rock salt CdS (space group Fm-3m) was studied in RPBE, where its computed energy band gap equals 0.37 eV. As measured, CdS (wurtzite, P63mc) has a band gap of 2.41 eV (300 K). Ni₃Mn₃AsP₂ (space group P-6) was studied in LDA (remark: not the ground state), where its computed energy band gap equals 0.00 eV. ScAl3C3 (space group P63/mmc) was studied in HSE06, where its computed energy band gap equals 0.76 eV. LiBeAs (space group P4/nmm) (+2% uniaxial strain along [100]) was studied in GW (G0W0@PBE), where its computed energy band gap equals 1.48 eV. A sheet of WSe2 (on the lattice of WS2) was studied in HSE06@PBE, where its computed energy band gap equals 1.92 eV. NbInBa₂O₆ (space group P4/mmm) ((001) biaxial strain, ε = +1%) was studied in r2SCAN, where its computed energy band gap equals 0.52 eV. Within AM05, Zr₂Hf₄CN₅ (space group Cm) is found to have a computed energy band gap of 0.00 eV. Within PBE, ordered Cd₀.₅Zn₀.₅S (space group P-4m2) ((001) biaxial strain, ε = -4.5%) is found to have a computed energy band gap of 1.31 eV. Within HSE06@PBE, ordered Hg₀.₅Cd₀.₅S (space group P3m1) is found to have a computed energy band gap of 1.14 eV. Within HSE06@PBE, paraelectric NbLiO₃ ((0001) biaxial strain, ε = -3%) is found to have a computed energy band gap of 4.66 eV. In the lab, unstrained NbLiO3 (R3c) shows a band gap of 4.0 eV (approximate). Within PBE+U, Sb2MnFeO6 (space group R3) is found to have a computed energy band gap of 0.00 eV. Ba2SnTiO6 (space group P4/mmm) (+3% biaxial strain in the (001) plane) was studied in LDA, where its computed energy band gap equals 1.64 eV. pyrochlore Ta₂Pb₂O₇ (space group Fd-3m) (under an applied pressure of 3 GPa) was studied in HSE06, where its computed energy band gap equals 2.51 eV. Within SCAN, Ru₈Nb₄TaTi₃ (space group P4mm) is found to have a computed energy band gap of 0.00 eV. Within HSE06@PBE, wurtzite InP (space group P6₃mc) (under uniaxial strain of +2% in the [0001] direction) is found to have a computed energy band gap of 1.13 eV. Measurements on InP (P63mc) find a band gap of 1.42 eV (nanostructure, 300 K, photoluminescence). Within PBE0@PBE, ordered WS₀.₇₅Se₁.₂₅ (space group Cm) (Cm ordered phase, 50% dissimilar pairs) is found to have a computed energy band gap of 2.04 eV. Within HSE03, InAlP2 (space group R3m) is found to have a computed energy band gap of 1.71 eV. As measured, Al0.5In0.5P (alloy, F-43m) has a smallest direct gap of 2.69 eV (film, 5 K). Cd5HgS3Te3 (space group P3m1) was studied in PBEsol, where its computed energy band gap equals 0.00 eV. Within PBE, rutile GeO2 (space group P42/mnm) (+2.4% biaxial strain in the (001) plane, other dimensions held) is found to have a computed energy band gap of 0.84 eV. As measured, unstrained GeO2 (rutile, P42/mnm) has a band gap of 4.68 eV. Within PW91, Li2TaAsO6 (space group R3) is found to have a computed energy band gap of 2.67 eV. Within HSE06, TaP (space group I4₁md) (remark: doubtful: the step to a band edge, which was taken from another method's bands, may not hold here) is found to have a computed energy band gap of 0.00 eV. Experimentally, TaP (I41md) has a band gap of 0 eV (metallic, no gap). ordered Al₀.₅Ga₀.₅P₀.₅As₀.₅ (space group Pmc2₁) (+1.2% [001]/[010] shear strain) was studied in HSE06@PBE (remark: doubtful: the k-points may have missed a band edge, or a crossing of bands), where its computed energy band gap equals 1.80 eV. Within HSE06@PBE, SnSi₅C₆ (space group P3m1) (+1.5% biaxial (10-10) strain at constant perpendicular cell length) is found to have a computed energy band gap of 1.67 eV. Within LDA, Cd3Br4Cl2 (space group P-1) (-3.6% biaxial strain in the (100) plane, other dimensions held) is found to have a computed energy band gap of 2.66 eV.